Computed values

crystal & space group & system & method & V/N [Å³ per atom] & experiment \\
\hline
SnO & Cmce, no. 64 & under 4 GPa & r2SCAN+D3(BJ) & 16 & SnO (P4/nmm) at ambient pressure: volume 17.48 Å³/atom (diffraction) \\
Hg$_{4}$ZnSe$_{4}$Te & Imm2, no. 44 & - & SevenNet-l3i5 (machine-learned potential) & 31 & - \\